| Crystal | Space group | System | experiment | Method | Remark | ω_max(Γ) [cm-1] |
|---|---|---|---|---|---|---|
| Mo1 Rh1 | No. 10 | - | - | PET-OMat-S (machine-learned potential) | without LO-TO splitting | 231 |
| Cr1 Nb6 | No. 12 | +1% uniaxial strain along [100] | - | SevenNet-l3i5 (machine-learned potential) | without LO-TO splitting | 232 |
| monoclinic tungsten trioxide | No. 14 | -3% uniaxial strain along [100] | - | B3LYP | doubtful; without LO-TO splitting | 1087 |
| trigonal potassium hexahydridosilicate | - | - | K2SiH6 (Fm-3m): highest zone-centre phonon 1739 cm⁻¹ (powder, Raman) | PET-OMat-S+D3(BJ) (machine-learned potential) | without LO-TO splitting | 1793 |
| layered perovskite strontium pyroniobate | No. 36 | - | highest zone-centre phonon 864.9 cm⁻¹ (300 K, Raman scattering) | r2SCAN | without LO-TO splitting | 860 |
| Ag2 F6 Ga1 Li1 | No. 225 | - | - | PBEsol | without LO-TO splitting | 555 |
| Al2TeSe4 | I4/m | -1% uniaxial strain along [110] | - | SOGGA | without LO-TO splitting | 402 |
| Hf2 Se4 Ta1 Te2 | No. 156 | - | - | rVV10 | without LO-TO splitting | 218 |
| As1 Ir1 Sr1 | No. 194 | - | - | HSE12s | without LO-TO splitting | 240 |
| Bi1 Ge2 Sb1 Se5 | No. 160 | - | - | rVV10 | without LO-TO splitting | 201 |
| Cd4HgTe5 | I-4m2 | - | - | Stillinger-Weber (force field) | without LO-TO splitting | 202 |
| BiGaO2S | P4mm | - | - | r2SCAN | without LO-TO splitting | 519 |
| Br3 F1 | No. 36 | - | - | rVV10 | without LO-TO splitting | 377 |
| Br1 Cl4 I1 Rb2 S1 | No. 107 | - | - | PBEsol | without LO-TO splitting | 332 |
| ordered Ga₀.₅Al₀.₅P | No. 10 | - | - | PET-OMAD-S (machine-learned potential) | without LO-TO splitting | 454 |
| LiNbO3-type lithium tantalate | - | +1.6% biaxial strain in the (10-10) plane, other dimensions held | - | r2SCAN | without LO-TO splitting | 903 |